Formula  Space group  Functional  Remark  Highest phonon wavenumber at q = 0 (without LO–TO splitting) [cm^-1]  measured
Sr2WO5  Cmcm  r²SCAN  has imaginary modes; without LO-TO splitting  821  -
Zr3Si (zirconium silicide)  P42/n  r²SCAN  without LO-TO splitting  337  -
MgB4  Pnma  r²SCAN  without LO-TO splitting  1130  -
tetragonal Tm2Ge2O7  -  r²SCAN  without LO-TO splitting  900  -
Ba2 F1 Fe1 O3  P4/nmm  r2SCAN+U  without LO-TO splitting  577  -
F4 Mn3 O2  P42/mnm  r2SCAN+U  without LO-TO splitting  680  -
In2UMoO8 (indium uranium molybdenum oxide)  Cmmm  r2SCAN+U  has imaginary modes; without LO-TO splitting  744  -
ZnMn2O4 (zinc manganese oxide)  I41/amd  r2SCAN+U  without LO-TO splitting  670  highest zone-centre phonon 679 cm⁻¹ (tetragonal spinel, ceramic, 300 K, micro-Raman scattering)
BaSm2O4  Pnma  r²SCAN  without LO-TO splitting  566  -
I2 O1 Sr2  Ibam  r2SCAN+rVV10  without LO-TO splitting  456  -
Sr2RhRuO8  P1  r²SCAN  without LO-TO splitting  785  -
WMo2Se2S4  P3m1  r2SCAN+rVV10  without LO-TO splitting  466  -
K7 Nb1 O24 S6  R-3  r²SCAN  without LO-TO splitting  1258  -
NaAuF4 (sodium gold fluoride)  I4/mcm  r²SCAN  without LO-TO splitting  580  -
2H-MoTe2  -  r2SCAN+rVV10  without LO-TO splitting  293  highest zone-centre phonon 290 cm⁻¹ (micro-Raman)
Cl1 H2 Lu1 O2  Pnma  r2SCAN+rVV10  without LO-TO splitting  3707  -